Na5P3O10 in C2/c, monoclinic | r²SCAN | distance to the next valence band: 0.00 eV
LaYNb in P4/nmm, tetragonal | r²SCAN | colour CIELAB (L*): 81 | colour CIELAB (a*): 1 | colour CIELAB (b*): 1 | colour CIELAB (C*): 2
Sr3Ir3Zn in Cmcm, orthorhombic | r²SCAN | formation energy: -0.37 eV per atom
Na3PuBr7 in Cm, monoclinic | r²SCAN+rVV10 | hole mass (along [101]): 0.96 m_e | hole mass (along b): 30 m_e
Ca4PdCu3 in Pmm2, orthorhombic | r²SCAN | elastic constant (C11): 61.8 GPa | elastic constant (C12): 33.8 GPa | elastic constant (C13): 28.9 GPa | elastic constant (C22): 72.1 GPa | elastic constant (C23): 33.0 GPa | elastic constant (C33): 63.4 GPa
ZnS2O6F2 in P-3, trigonal | r²SCAN+rVV10 | gap slope with pressure: 48.4 meV/GPa | computed gap slope with log volume: -1.15 eV | computed least direct gap slope with log volume: -1.09 eV | hydrostatic bulk modulus: 23.9 GPa
TlCa2AcTe4 in P2/m | r²SCAN+rVV10 | hole mass (at 3° from [101]): 0.37 m_e | hole mass (along b): 0.67 m_e | hole mass (at 3° from [10−1]): 7.3 m_e
C5H5NO3S in P2_1/c, monoclinic | r²SCAN+rVV10 | volume: 9.4 Å³ per atom [lab value: volume = 10.26 Å³/atom (298 K, diffraction)]
Li3Al2VO6 in C2/m | HSE06 | computed least direct gap: 3.19 eV
KNbOBr2Cl2 in C2, monoclinic | r²SCAN+rVV10 | nearest neighbours (Nb–O): 1.76 Å | nearest neighbours (Nb–Cl): 2.39 Å | nearest neighbours (Nb–Br): 2.55 Å | nearest neighbours (K–Cl): 3.21 Å
Sc2PdZn6 in C2/m, monoclinic | r²SCAN | wavelength (dip in reflectance): 420 nm | reflectance (dip in reflectance): 46 %
Ag3Au6In in P2_1/m, monoclinic | r²SCAN | mean Bader charge (Ag): 0.23 e | mean Bader charge (Au): -0.25 e | mean Bader charge (In): 0.84 e
CsScGeS3 in P21/m | r²SCAN+rVV10 | formation energy: -1.49 eV per atom
NaPbVF6 in P-31c, trigonal | r²SCAN+U | formation energy: -2.96 eV per atom
NaAgCa2Br6 in R3, rhombohedral | r²SCAN+rVV10 shifted to the HSE06 gap | onset of direct absorption at 1 per μm: 5.35 eV | computed onset above band gap: 0.71 eV | onset of direct absorption at 10 per μm: 5.94 eV | direct absorption at 589 nm: 0.00 per μm | efficiency of an ideal solar cell 0.5 μm thick by direct absorption: 0.0 %
LaMn6GaGe5 in Amm2, orthorhombic | r²SCAN | mean Bader charge (La): 1.38 e | mean Bader charge (Mn): 0.40 e | mean Bader charge (Ga): -0.23 e | mean Bader charge (Ge): -0.72 e
C10H10N4O2 in C2/c | r²SCAN+rVV10 | hole mass (at 6° from c): 13 m_e
Ba2FeTeO6 in C2/m, monoclinic | r²SCAN+U | hole mass (at 5° from a): 12 m_e | hole mass (along b): 14 m_e
MgIn2S4 in P-1, triclinic | r²SCAN+rVV10 | mean electron effective mass: 0.24 electron masses
Cs2PbBr2Cl4 in I4/mmm, tetragonal | r²SCAN+rVV10 | mean Bader charge (Cs): 0.87 e | mean Bader charge (Pb): 1.64 e | mean Bader charge (Br): -0.49 e | mean Bader charge (Cl): -0.60 e
LaPt4Bi12 in Im-3 | r²SCAN+rVV10 | states at Fermi level with spin-orbit coupling: 0.54 per eV per atom
BaCu2SnSe3S in P1, triclinic | r²SCAN+rVV10 | formation energy: -0.86 eV per atom
Ni5PdPt4 in P4/mmm, tetragonal | r²SCAN | volume: 13.1 Å³ per atom
Hf2NbRh in P4/mmm | r²SCAN | width of hyperbolic range: 0.00 eV | mean interband ε2 from 800 to 2500 nm: 49